DFT results

Compound  Symmetry  System  Functional  Result  experimental value
rhombohedral rubidium chlorate  R3m, no. 160  -  HSE06  computed bandgap energy 7.16 eV  -
monoclinic strontium chromium tungsten oxide (Sr<sub>2</sub>CrWO<sub>6</sub>)  P2<sub>1</sub>/c, no. 14  -  r2SCAN+U  computed bandgap energy 0.58 eV  -
CaCuGe  P63/mmc  no spin  r²SCAN  ρ 4.73 g/cm^3; cohesive energy 3.77 eV/atom; Fermi-level density of states 1.02 per eV per atom  -
LaTe2  P4/nmm  -  r²SCAN  modulus of elasticity in shear 26.5 GPa; elastic modulus (E) 69 GPa  -
Rb2AuSn  Cmcm  -  r²SCAN  net magnetization 0.05 μ_B/atom  -
orthorhombic thallium lutetium copper sulfide (TlLu<sub>2</sub>CuS<sub>4</sub>)  Cmcm, no. 63  -  r2SCAN+rVV10  net magnetization 0.00 μ_B/atom  -
monoclinic sodium yttrium mercury sulfide (NaYHg<sub>2</sub>S<sub>4</sub>)  C2/m, no. 12  -  r²SCAN  modulus of elasticity in shear 16 GPa; elastic modulus (E) 41 GPa  -
B2 LuAu  Pm-3m  -  PBE  formation enthalpy -0.86 eV/atom  -
FeMnO₄Sc  P-4m2  -  r²SCAN  computed bandgap energy 0.34 eV  -
EuHg  Pm-3m  -  r²SCAN  volume per atom 28.7 Å³ per atom  volume = 29.21 Å³/atom (diffraction)
rhombohedral lead manganese telluride (Pb<sub>4</sub>MnTe<sub>5</sub>)  R-3m, no. 166  -  r²SCAN  net magnetization 0.00 μ_B/atom  -
tetragonal ordered Hg<sub>0.5</sub>Cd<sub>0.5</sub>Se  P-4m2, no. 115  -  HSE06+D3  volume per atom 27.9 Å³ per atom  -
tetragonal titanium monohydride  P-42m, no. 111  -  PBEsol  formation enthalpy -0.41 eV/atom  -
D022 VPd<sub>3</sub>  I4/mmm, no. 139  -  r²SCAN  incompressibility 185 GPa  VPd3 (alloy, Fm-3m): bulk modulus = 179.7 GPa (ultrasonic sound velocities at 10 MHz)
monoclinic chromic sulfide  C2/m, no. 12  -  r²SCAN  computed bandgap energy 0.48 eV  Cr2S3 (phase not stated): band gap = 0.9 eV (n-type)
orthorhombic Sc-Hf-Zr-Pt compound Sc<sub>2</sub>HfZr<sub>2</sub>Pt<sub>5</sub>  Cmcm, no. 63  -  r²SCAN  volume per atom 18.8 Å³ per atom  -
orthorhombic Ta-W-Al compound Ta<sub>8</sub>W<sub>2</sub>Al<sub>5</sub>  Cmmm, no. 65  -  PBE  formation enthalpy -0.21 eV/atom  -
MnGeP2  I-42d  -  r2SCAN+rVV10  ρ 3.86 g/cm^3; decomposition energy (negative if stable) 91 meV per atom; cohesive energy 3.91 eV/atom  -
cubic lithium copper sulfide (Li<sub>5</sub>Cu<sub>3</sub>S<sub>4</sub>)  P-43m, no. 215  -  r2SCANh  computed bandgap energy 2.71 eV  -
cubic lanthanum cobaltate  -  -  r²SCAN  ρ 7.31 g/cm^3; cohesive energy 5.91 eV/atom  LaCoO3 (R-3c): density = 7280 kg/m³ (298 K, theoretical density from lattice constants)
rhombohedral Li<sub>10</sub>Cu<sub>2</sub>BN<sub>5</sub>  R-3m, no. 166  -  r²SCAN  computed minimum vertical gap between the valence and conduction bands 0.12 eV  -
orthorhombic potassium zinc oxide (K<sub>2</sub>ZnO<sub>2</sub>)  Ibam, no. 72  start: r²SCAN  G₀W₀@r2SCAN  lowest direct E<sub>g</sub>^QP (G0W0 from r2SCAN) 4.43 eV; smallest vertical gap minus band gap by single-shot GW on r2SCAN orbitals 0.00 eV  -
hexagonal titanium vanadium boride (Ti<sub>2</sub>VB<sub>6</sub>)  P6/mmm, no. 191  -  r²SCAN  modulus of elasticity in shear 260 GPa; elastic modulus (E) 591 GPa  -
tetragonal Mn<sub>5</sub>B<sub>2</sub>P  I4/mcm, no. 140  -  PBE  ρ 6.99 g/cm^3; decomposition energy (negative if stable) -1 meV per atom; cohesive energy 4.90 eV/atom; Fermi-level density of states 0.90 per eV per atom  -
LiZnN  F-43m  -  G₀W₀@r2SCAN  computed E<sub>g</sub>,dir − E<sub>g</sub> (G0W0, no excitonic effects) 0.00 eV  -
KLiO  C2/c  -  PBE  net magnetization 0.00 μ_B/atom  -
monoclinic manganese(II) molybdate  C2/m, no. 12  -  r2SCAN+rVV10  formation enthalpy -2.16 eV/atom  MnMoO4 (monoclinic, C2/m): formation enthalpy = -1191.6 kJ/mol (298 K)
TiCoNi2  P63/mmc  double counting: fixed, kelvin: 600  PBEsol+DMFT at 600 K with a fixed double counting, paramagnetic  energy gap from paramagnetic DMFT 0.0 eV; DMFT mass enhancement 1/Z 1.5; Sommerfeld parameter γ per f.u. in dynamical mean-field theory (DMFT) 14.1 mJ/(mol K²); largest long-lived local moment of the paramagnet along a single axis from dynamical mean-field theory 0.4 μ_B; max. local √⟨m_z²⟩ (DMFT) 1.62 μ_B  -
trigonal LaH<sub>2</sub>I  P-3m1, no. 164  -  r2SCAN+rVV10  volume per atom 20.8 Å³ per atom  -
monoclinic sodium magnesium iodide (NaMgI<sub>3</sub>)  C2/c, no. 15  -  r²SCAN  net magnetization 0.00 μ_B/atom  -
cubic gadolinium tin antimonide (Gd<sub>6</sub>SnSb)  Fm-3m, no. 225  -  r²SCAN  volume per atom 29.1 Å³ per atom  -
tetragonal Fe<sub>2</sub>GeSe<sub>4</sub>  P-42m, no. 111  -  r²SCAN  maximum on-site magnetic moment 3.21 μ_B; saturation magnetisation μ_0M_s 0.00 T; Fermi-level spin polarization magnitude 0.0 %; ferromagnetic stabilization energy relative to the lowest competing magnetic order -208 meV per magnetic atom  -